Simulation summary

Ga2AlPAs2 (space group Imm2), (010) facet, 5.9 Å thick
functional: LDA
calculated smallest valence-to-conduction band gap at the same k-point: 0.592 eV

Ga4AlN3P2 (space group R3m), (11-20) surface, 5.1 Å film
functional: PBEsol
calculated smallest valence-to-conduction band gap at the same k-point: 0.883 eV

ordered Cd0.5Hg0.5Cl2 (space group C2/m), 2D sheet, 1-layer
functional: HSEsol
calculated smallest valence-to-conduction band gap at the same k-point: 3.955 eV

SnGe3S2Se2 (space group Pm), sheet, 2 layers
functional: HSE06@PBE
calculated smallest valence-to-conduction band gap at the same k-point: 1.714 eV

ZrSnS4 (space group Imma)
functional: HSE06@PBE
remark: doubtful: the step to a band edge, which was taken from another method's bands, may not hold here
calculated smallest valence-to-conduction band gap at the same k-point: 1.200 eV

SnPtS2Se2 (space group Pm)
functional: r2SCAN
calculated smallest valence-to-conduction band gap at the same k-point: 0.761 eV

InAlO3 (space group R3m), (11-20) facet, 8.1 Å thick
functional: HSE06@PBE
calculated smallest valence-to-conduction band gap at the same k-point: 3.150 eV

cuprite cuprous oxide, (111) facet, 5.0 Å thick
functional: vdW-DF-C09
calculated smallest valence-to-conduction band gap at the same k-point: 0.812 eV
observed: bulk Cu2O (cubic, Pn-3m): band gap = 2.17 eV (298 K)

Ge3SSeTe (space group P3m1)
functional: PBE
calculated smallest valence-to-conduction band gap at the same k-point: 0.392 eV

CuSbPCl (space group P3m1)
functional: PBE+D3(BJ)
calculated smallest valence-to-conduction band gap at the same k-point: 0.811 eV

ordered Sc0.6In0.4N (space group Immm), (010) facet, 6.9 Å thick
functional: PBE
calculated smallest valence-to-conduction band gap at the same k-point: 1.205 eV

monoclinic AlGaO3 (space group C2/m), (100) surface, 15.7 Å film
functional: PBE
calculated smallest valence-to-conduction band gap at the same k-point: 2.691 eV
observed: AlGaO3 (alloy, R-3c): band gap = 6.45 eV (film, XPS energy-loss onset)

Na5SrCaP3 (space group I-4m2), (100) facet, 5.0 Å thick
functional: rSCAN
calculated smallest valence-to-conduction band gap at the same k-point: 0.832 eV

TiSnF8 (space group Cmmm), 2D sheet, 2-layer slab
functional: LDA
calculated smallest valence-to-conduction band gap at the same k-point: 3.714 eV

ordered InSe0.5S0.5 (space group R3m), 2D sheet, 3-layer slab
functional: rev-vdW-DF2
calculated smallest valence-to-conduction band gap at the same k-point: 0.948 eV

RbAuO2 (space group Cmcm), (100) facet, 7.1 Å thick
functional: PBEsol
calculated smallest valence-to-conduction band gap at the same k-point: 1.072 eV